{"formula": "In2ScAlO6", "sg": "P4/mmm", "xc": "DFT-PBEsol", "density of states within about 0.2 eV of the Fermi level [states/eV per atom]": 0.338, "shear modulus (Hill average) [GPa]": 56.51, "Young's modulus (Hill average) [GPa]": 152.2, "elastic constant C11 [GPa]": 245.5, "elastic constant C12 [GPa]": 150.4, "elastic constant C13 [GPa]": 108.8}
{"formula": "ZnNiO₂", "sg": "R3̄m", "xc": "BLYP", "net magnetic moment [μB/atom]": 0.5}
{"formula": "L12 Ni3Fe", "sg": "Pm-3m", "case": "-4.5% biaxial strain in the (001) plane, other dimensions held", "xc": "DFT (LDA)", "remark": "doubtful: it includes the strain energy of another functional's geometry", "energy relative to the unstrained cell [meV/atom]": -40.65}
{"formula": "Li3Fe3NbO8", "sg": "R-3m", "case": "+1.5% uniaxial strain along [0001]", "xc": "DFT-PBE", "mean transverse strain [%]": -0.171}
{"formula": "PdAuSn₈", "sg": "C222", "case": "+3% uniaxial strain along [010]", "xc": "DFT-r2SCAN", "density of states within about 0.2 eV of the Fermi level [states/eV per atom]": 0.344}
{"formula": "PtAgCuAl", "sg": "Pmmm", "case": "+2% biaxial strain in the (001) plane", "xc": "DFT (LDA)", "volume [Å³/atom]": 14}
{"formula": "CaInAs", "sg": "P63/mmc", "xc": "DFT-r2SCAN", "remark": "doubtful: it includes the strain energy of another functional's geometry", "formation energy [eV/atom]": -0.5}
{"formula": "strontium aluminum niobate", "sg": "P4/mmm", "case": "+1.5% uniaxial strain along [100], other dimensions held", "xc": "DFT-PBE", "mean electron effective mass [m_e]": 0.41}
{"formula": "Hf3PtSi4", "sg": "Pm", "xc": "DFT-PBEsol", "volume [Å³/atom]": 16}
{"formula": "Cs2Cd2Sb2SeS5", "sg": "Cm", "xc": "PET-MAD-S 1.6 (machine-learned potential)", "remark": "without LO-TO splitting", "highest zone-center phonon frequency [cm-1]": 303}
{"formula": "elemental sulfur", "sg": "P3₂21", "case": "+1.5% biaxial strain in the (0001) plane", "xc": "r²SCAN+D3(BJ)", "lowest optical phonon at the zone centre (negative if imaginary) [cm⁻¹]": 20.45}
{"formula": "wurtzite aluminium nitride", "xc": "LAK", "volume [Å³/atom]": 10, "observed": "volume = 10.43 Å³/atom (diffraction)"}
{"formula": "BiFeO2S", "sg": "P4mm", "case": "+4.5% uniaxial strain along [110], other dimensions held", "xc": "DFT-PBE", "largest spin moment on one atom [μB]": 3.458, "energy relative to the unstrained cell [meV/atom]": 18.65, "uniaxial stress, positive in tension [GPa]": 7.657}
{"formula": "Fe₃Pt₄Ni₅", "sg": "Pmmm", "case": "+1.2% uniaxial strain along [001]", "xc": "DFT-PBEsol", "volume [Å³/atom]": 12}
{"formula": "In₃AlP₄", "sg": "P4̄3m", "case": "-2.4% biaxial strain in the (001) plane", "xc": "PBE0@PBE", "calculated band gap [eV]": 2.6, "observed": "In3AlP4 (alloy, P63mc): band gap = 2.05 eV (nanostructure, 300 K, cathodoluminescence)"}
{"formula": "Mg4Cd4S5Se3", "sg": "R3m", "xc": "DFT-PBEsol", "volume [Å³/atom]": 25}
{"formula": "Al₃V₃N₈", "sg": "P6̄", "case": "+0.8% uniaxial strain along [1-100]", "xc": "DFT-PBEsol", "volume [Å³/atom]": 12}
{"formula": "Er₆Mn₂₂Al", "sg": "Fm3̄m", "xc": "DFT-PBE", "remark": "4f levels left out", "calculated gap between filled and empty bands at the mesh's k-points, which can be wider than the band gap (0 if under 0.1 eV) [eV]": 0.00}
{"formula": "wurtzite cadmium(II) selenide", "sg": "P6₃mc", "xc": "DFT-PBE", "hole mass (harmonic mean over directions) [m_e]": 0.190, "observed": "hole mass = 0.6 m_e"}
{"formula": "NaLaPb₂O₆", "sg": "P4/mmm", "xc": "DFT-PBEsol", "formation energy [eV/atom]": -1.6}
{"formula": "PbTiO3", "sg": "Pm-3m", "case": "on the lattice of PbHfO3", "xc": "DFT-HSE06", "calculated smallest direct gap [eV]": 2.835}
{"formula": "In₅GaAs₆", "sg": "Cm", "xc": "DFT-r2SCAN", "formation energy [eV/atom]": -0.4}
{"formula": "HfSi₇C₄Ge₄", "sg": "P3m1", "xc": "rev-vdW-DF2", "formation energy [eV/atom]": 0.1}
{"formula": "Sr2PtO2S2", "sg": "Imm2", "case": "+1% uniaxial strain along [001]", "xc": "MACE-MPA-0 (machine-learned potential)", "energy relative to the unstrained cell [meV/atom]": 0.560, "uniaxial stress, positive in tension [GPa]": 0.871}
{"formula": "AlInN₂", "sg": "P3m1", "xc": "DFT-PBEsol", "remark": "doubtful", "mean electronic relative permittivity": 6.657, "long-wavelength refractive index (mean over directions)": 2.580}
{"formula": "high quartz (silicon(IV) oxide)", "case": "+2% uniaxial strain along [11-20], other dimensions held", "xc": "PBE0@PBE", "calculated smallest direct gap [eV]": 8.257, "observed": "unstrained SiO2 (P42/mnm): optical gap = 8.75 eV (single crystal, 290 K, optical absorption threshold)"}
{"formula": "MnNiAl₄", "sg": "I4/mmm", "xc": "DFT-PBE", "density of states within about 0.2 eV of the Fermi level [states/eV per atom]": 0.355}
{"formula": "MgCuO2", "sg": "Amm2", "xc": "MACE-MPA-0 (machine-learned potential)", "lowest optical phonon at the zone centre (negative if imaginary) [cm⁻¹]": 124.3}
{"formula": "Sr₆Cr₂Rh₃O₁₅", "sg": "R32", "xc": "PBE+U", "volume [Å³/atom]": 14}
{"formula": "c-hafnium(IV) oxide", "case": "at 6 GPa", "xc": "WC", "mean electron effective mass [m_e]": 0.77}
{"formula": "MnCdB₄H₁₆", "sg": "Cmm2", "xc": "DFT-PBEsol", "net magnetic moment [μB/atom]": 0.2}
{"formula": "alpha-lithium aluminium oxide", "sg": "R3̄m", "case": "+1% biaxial strain in the (0001) plane", "xc": "PBE+D3(BJ)", "remark": "without LO-TO splitting", "highest zone-center phonon frequency [cm-1]": 706}